First-principles data

zinc blende AlP (F-43m, No. 216), (110) face, film 5.8 angstroms in thickness | GGA-PBEsol | CBM depth below vacuum 5.26 eV
WSSe (P-3m1, No. 164), two-dimensional structure, number of layers: 4 | LDA | CBM depth below vacuum 3.86 eV
Si (C2/m, No. 12), (001) face, 11.1 Å film with H-terminated surfaces | LDA | CBM depth below vacuum 3.88 eV
wurtzite CdSe, (11-20) face, film 10.8 angstroms in thickness | GGA-PBEsol | CBM depth below vacuum 4.39 eV [experiment: CdSe (hexagonal, P63mc): electron affinity 4.95 eV]
Rb<sub>2</sub>LiRhCl<sub>6</sub> (P-3m1, No. 164), (10-10) face, film 11.9 angstroms in thickness | GGA-PBEsol | CBM depth below vacuum 3.52 eV
LiCuH<sub>2</sub> (I-42d, No. 122), (110) face, film 9.0 angstroms in thickness | PBE+D3(BJ) | CBM depth below vacuum 2.58 eV
Pb<sub>3</sub>SSe<sub>2</sub> (Immm, No. 71), (010) face, film 12.1 angstroms in thickness | PBE0@PBE | CBM depth below vacuum 2.84 eV
ordered CdS<sub>0.5</sub>Se<sub>0.5</sub> (P3m1, No. 156), (11-20) face, film 6.3 angstroms in thickness | LAK | CBM depth below vacuum 3.81 eV
alpha-GeSe (Pnma, No. 62), two-dimensional structure, number of layers: 1 | r²SCAN | CBM depth below vacuum 3.31 eV [experiment: GeSe (Pnma): electron affinity 4.27 eV (ionisation energy less the band gap)]
MgPbO<sub>2</sub> (P4mm, No. 99), two-dimensional structure, number of layers: 1 | LDA (remark: doubtful) | CBM depth below vacuum 2.43 eV
α-GeTe (R3m, No. 160), (11-20) face, film 12.5 angstroms in thickness | LDA | CBM depth below vacuum 4.15 eV [experiment: GeTe (R3m): electron affinity 4.2 eV (2e+20 carriers per cm³, from Al-Al2O3-GeTe junction, tunnelling)]
wurtzite MgTe (P63mc), (11-20) surface, 11.4 Å film | LDA | CBM depth below vacuum 3.34 eV